Computed values

formula & symmetry & measured & method & bulk modulus [GPa] \\
\hline
orthorhombic Sr₂AgO₃ & Immm & - & r²SCAN & 98 \\
rhombohedral Mg₂Ti₃Pt₂₃ & R-3m & - & r²SCAN & 247 \\
monoclinic Y₄C₇ & P2₁/c & - & r2SCAN+rVV10 & 124 \\
monoclinic sodium germanate & C2/m & - & r²SCAN & 117 \\
Ta9S & Amm2 & - & r2SCAN+D4 & 206 \\
rhombohedral TlAlO₂ & R32 & - & r²SCAN & 82 \\
orthorhombic niobium disilicide & Fddd & NbSi2 (P6222): bulk modulus = 191.5 GPa (single crystal, resonant ultrasound spectroscopy) & r²SCAN & 182 \\
trigonal ordered Ac₂Te₀.₅Se₀.₅S₂ & P-3m1 & - & r2SCAN+rVV10 & 56 \\
triclinic MnFeH₄ & P1 & - & r²SCAN & 75 \\
CuHf3N3Se2 & R-3m & - & r²SCAN & 157 \\
monoclinic CsGaPo₂ & C2/c & - & r²SCAN & 16 \\
orthorhombic Ni₃Ga₂GeSi₃ & Cmce & - & r²SCAN & 145 \\
rhombohedral Ni₃S₈ & R-3 & - & r²SCAN & 76 \\
monoclinic CsSrMnCrN₄ & P2₁/m & - & r²SCAN & 51 \\
V3Ge2Si4 & C222 & - & r²SCAN & 172 \\
tetragonal scheelite BVO & I4₁/a & BiVO4 (C2/c): bulk modulus = 150 GPa & r2SCAN+U & 139 \\
rhombohedral Mg₂HfTi₂CN₄ & R3m & - & r²SCAN & 215 \\
orthorhombic Na₃GaP₂ & Ibam & - & r²SCAN & 27 \\
monoclinic Pd₅Te & C2/m & - & r²SCAN & 162 \\
LiCu3 & I4/mmm & - & r²SCAN & 108 \\
tetragonal Mg₃NiO₄ & P4/m & - & r2SCAN+U & 100 \\
tetragonal BaPt₈HgSi₈ & P4/m & - & r²SCAN & 141 \\
Sc2AlN & P63/mmc & - & r²SCAN & 113 \\
B6AsP5 & P3m1 & - & r²SCAN & 164 \\
monoclinic MgSi₁₆O₃₂ & P2/m & - & r²SCAN & 20 \\
monoclinic CsUVO₆ & P2₁/c & - & r²SCAN & 40 \\
Sc5Os2O12 & C2/m & - & r²SCAN & 180 \\
B7O2N5F2 & P21/m & - & r2SCAN+rVV10 & 52 \\
monoclinic yttrium molybdate & C2/c & - & r²SCAN & 79 \\
monoclinic Al₂₄SnGe₄TcO₄₈ & C2/m & - & r²SCAN & 189 \\
rutile tin dioxide & - & bulk modulus = 205 GPa & r²SCAN & 208 \\
Zr3AsN3 & P63/mcm & - & r²SCAN & 143 \\